Formula & Symmetry & Case & Method & Remark & Result & lab value \\
\hline
HfAlB4 & Pmmm & - & PET-OMat-S (machine-learned potential) & - & enthalpy of formation -0.45 eV atom⁻¹ & - \\
GeSi$_5$ & P2/m & at 2 GPa & HSE06@PBE & - & calculated energy gap 1.06 eV & - \\
TeMoO6 & P4/mbm & at 15 GPa & r²SCAN & - & atomic volume 11.8 Å^3/atom & - \\
gadolinium cuprate & I4/mmm & uniaxial [110] strain of -1.5% & GGA-PBEsol & - & average lateral strain 0.349 % & - \\
InCoF$_4$ & P$\bar{4}$3m & - & GGA-PBE & doubtful & mean density of states in a window of roughly ±0.2 eV centred on E$_F$ 0.377 states/eV per atom; DOS spin polarization near E$_F$ -71.73 % & - \\
Gd$_4$Ir$_3$Ge$_8$ & Pmm2 & - & PBE+U & - & atomic volume 20.5 Å^3/atom & - \\
Rb6TlAlO6 & Cm & - & SevenNet-l3i5 (machine-learned potential) & - & minimum optical phonon frequency ω$_{min}$ at the Γ point (imaginary modes negative) 20.14 cm^-1 & - \\
copper & - & - & GGA-PBE & - & mean density of states in a window of roughly ±0.2 eV centred on E$_F$ 0.299 states/eV per atom; ⟨v$_F$⟩ 10.89 10⁵ m/s & - \\
lanthanum copper oxyselenide & P4/nmm & biaxial ε$_∥$ = +1%, (001) plane & PET-MAD-S 1.6 (machine-learned potential) & - & strain energy E$_s$ 1.427 meV per atom; mean in-plane stress (negative in compression) 1.184 GPa & - \\
InGa2B2P5 & I-4m2 & -1% biaxial strain in the (001) plane & GGA-PBEsol & - & strain perpendicular to the (001) plane 0.720 % & - \\
Cs2SnI6 & Fm-3m & +1% uniaxial strain along [001] & PET-OMAD-S (machine-learned potential) & - & atomic volume 42.8 Å^3/atom & unstrained Cs2SnI6 (Fm-3m): volume 43.67 Å³/atom (293 K, diffraction) \\
Heusler TiCo$_2$Sn & Fm$\bar{3}$m & - & LDA & doubtful: the smearing may have much effect on the result & mean density of states in a window of roughly ±0.2 eV centred on E$_F$ 0.905 states/eV per atom; ⟨v$_F$⟩ 1.904 10⁵ m/s; DOS spin polarization near E$_F$ -16.62 %; maximum site-projected spin moment 0.777 Bohr magnetons & ordered moment 1.03 μB (for Co, Moment per Co) \\
WMo$_3$S$_4$Se$_4$ & P3m1 & biaxial ε$_∥$ = -1%, (0001) plane & MACE-MPA-0+D3(BJ) (machine-learned potential) & - & strain energy E$_s$ 3.409 meV per atom; mean in-plane stress (negative in compression) -2.957 GPa & - \\
Cd$_2$ZnS$_2$Se & Imm2 & uniaxial [100] strain of +2% & GGA-PBEsol & - & calculated energy gap 1.01 eV & - \\
Al$_2$NP & P3m1 & - & PET-MAD-S 1.6+D3(BJ) (machine-learned potential) & - & enthalpy of formation -0.86 eV atom⁻¹ & - \\
B2 NiMn & Pm$\bar{3}$m & - & LDA & - & magnetic moment per atom 2.08 μ_B/atom & - \\